DFT results

wolframite-type nickel tungsten oxide, -2.4% uniaxial strain along [100]
functional: PBE
largest spin moment on one atom: 1.548 μB
energy relative to the unstrained cell: 3.139 meV/atom
uniaxial stress, positive in tension: -3.613 GPa
experimental value: unstrained NiWO4 (P2/c): ordered moment 2.25 μB (single crystal, for Ni, single-crystal neutron diffraction)

spherocobaltite (cobaltous carbonate), +1.5% uniaxial strain along [0001]
functional: PBE
magnetic moment: 0.00 μB per atom

AuGaTe2 (P3m1)
functional: MACE-MPA-0 (machine-learned potential)
formation energy: -0.21 eV per atom

orthorhombic molybdenum digermanide, +1.5% biaxial strain in the (001) plane
functional: PBEsol
lattice constant a: 6.417 Å
lattice constant b: 3.486 Å
lattice constant c: 8.484 Å
density: 8.441 g/cm³
mean distance to the nearest neighbour: 2.594 Å
shortest distance from Mo to its first shell of neighbours: 2.558 Å
experimental value: MoGe2 (Pnma): a = 6.343, b = 3.451, c = 8.582 Å (diffraction, on the paper's own axes); unstrained MoGe2 (β, MoSi2 type, I4/mmm): density 8.91 g/cm³ (X-ray)

ordered Ba₀.₅Sr₀.₅HfO₃ (Imm2)
functional: PET-OMAD-S (machine-learned potential)
volume: 13.9 Å³ per atom

Sb₂Ga₃N₅ (R3m)
functional: LDA
density of states within about 0.2 eV of the Fermi level: 0.179 states/eV per atom

ordered W₀.₂₅Mo₀.₇₅SSe (P3m1), -1.2% biaxial strain in the (0001) plane
functional: GFN1-xTB (tight binding)
remark: doubtful: it relaxed to a cell whose proportions differ from the given one's by over 8%
energy relative to the unstrained cell: 3.134 meV/atom
mean in-plane stress, positive in tension: -2.279 GPa

Co₃Zn₂O₈ (P6₃mc)
functional: PBEsol
magnetic moment: 0.23 μB per atom

titanium monosilicide (Cmmm)
functional: AM05
density of states within about 0.2 eV of the Fermi level: 0.585 states/eV per atom
mean Fermi velocity: 4.362 10⁵ m/s

HfSSe (P3m1)
functional: optB88-vdW
volume: 24.0 Å³ per atom

cubic dimagnesium germanide, at 1 GPa
functional: GLLB-SC
hole mass (harmonic mean over directions): 0.216 m_e
experimental value: Mg2Ge (Fm-3m) at ambient pressure: hole mass 0.31 m_e (quoted in a review)

GaAlP2 (Cm)
functional: GFN1-xTB (tight binding)
volume: 21.9 Å³ per atom

Sn3GeS4 (Cm)
functional: PBEsol
remark: doubtful: it includes the strain energy of another functional's geometry
formation energy: -0.41 eV per atom

MgAg₂SiS₄ (I4̄), +4.5% biaxial strain in the (001) plane, other dimensions held
functional: HSE06@PBE
calculated band gap: 2.63 eV

TiCl3, sheet
functional: SevenNet-0+D3(BJ) (machine-learned potential)
remark: without LO-TO splitting
highest zone-center phonon: 303 cm⁻¹

Hg₃SSeTe (P3m1)
functional: SevenNet-0 (machine-learned potential)
shear modulus (Hill average): 8.35 GPa
Young's modulus (Hill average): 23.37 GPa
elastic constant C11: 50.52 GPa
elastic constant C12: 31.12 GPa
elastic constant C13: 30.86 GPa
elastic constant C33: 62.29 GPa